## FeGaO5P in #12
DFT (r2SCAN) results
net spin moment: 0.00 μB/atom

## orthorhombic BNdO3
DFT-PBE results
remark: 4f moments left out
net spin moment: 0.00 μB/atom

## C3P2S4U9 in #164
DFT (r2SCAN) results
mean atomic volume: 20.0 Å³/atom

## Br6TeTl2 in #225
G0W0@r²SCAN (with r²SCAN's spin-orbit coupling added) results
calculated spin-orbit-corrected G0W0 minimum direct gap: 3.21 eV
calculated difference between the direct and fundamental band gaps (G0W0+SOC): 0.31 eV

## HKO in #36
r²SCAN+rVV10 results
density ρ: 2.35 g/cm³
energy relative to the most stable decomposition products: -185 meV/atom
cohesive energy (E_coh): 3.52 eV atom⁻¹
experimental value: HKO (P21/m): cohesive energy 980.82 kJ/mol, or 3.3885 eV per atom (enthalpy of atomisation at 298 K); HKO (α, P21/m): density 2.12 g/cm³ (298 K)

## SnCl2 in P21/c
DFT (r2SCAN) results
mean atomic volume: 32.3 Å³/atom
experimental value: SnCl2 (Pnma): volume 26.49 Å³/atom (diffraction)

## La4SbTe7 in P-4m2
DFT (r2SCAN) results
heat of formation: -1.59 eV atom⁻¹

## CsF2La3O4 in #164
hybrid DFT (HSE06) results
net spin moment: 0.00 μB/atom